Calculated properties

## La2O [P63mc]
HSE results
ΔEf: -1.75 eV atom⁻¹

## Ta3Ni [Pm-3n, cubic], keeping the Ta3Pd lattice
GGA-PBEsol results
remark: without LO-TO splitting
highest-frequency Γ mode without LO–TO splitting: 253 1/cm

## Sc4Se3STe2 [C2, monoclinic], under biaxial strain of +2% in the (010) plane
PET-MAD-S 1.6+D3(BJ) (machine-learned potential) results
energy difference ΔE with respect to the unstrained lattice: 7.933 meV per atom
half-trace of the in-plane stress tensor (compression negative): 2.392 GPa

## CsVOBr3Cl [P1, triclinic]
HSE results
atomic volume: 33.9 Å^3/atom

## Sr2SeI2 [P-3m1, trigonal], keeping the Sr2TeI2 lattice
rVV10 results
frequency of the lowest Γ-point optical mode (negative values denote imaginary frequencies): 41.11 1/cm

## LiFe2IO6 [R3]
r²SCAN+rVV10 results
ΔEf: -1.31 eV atom⁻¹

## Mg2ZrIn [P4/mmm]
SOGGA11 results
θD from the mean sound velocity: 337.7 K

## ZrInSeS [R3m, rhombohedral]
r²SCAN results
atomic volume: 24.7 Å^3/atom

## Dy2ScInO [P4/mmm, tetragonal]
GGA-PBEsol results
remark: doubtful
atomic volume: 20.0 Å^3/atom

## zinc-blende CdTe [F-43m]
WC results
atomic volume: 33.9 Å^3/atom
measured: volume 34.01 Å³/atom (diffraction)

## MgHgSi2As4 [I-4]
MN12-SX results
computed Eg: 1.55 eV

## Ba3NiO4 [R-3c, rhombohedral], uniaxial strain ε = +1.2% along [11-20]
HSE results
computed Eg: 3.52 eV

## CaLaSe2 [R-3m]
SevenNet-l3i5 (machine-learned potential) results
atomic volume: 27.4 Å^3/atom

## NaIF6 [R-3, rhombohedral]
SevenNet-0 (machine-learned potential) results
remark: doubtful: it relaxed to a cell whose proportions differ from the given one's by over 8%; without LO-TO splitting
highest-frequency Γ mode without LO–TO splitting: 558 1/cm

## Sc3ZnO [Pm-3m, cubic]
MS0 results
atomic volume: 16.7 Å^3/atom

## BaPtGaSn2 [Fmm2]
r²SCAN results
electronic density of states near the Fermi level (within about 0.4 eV): 0.346 states/eV per atom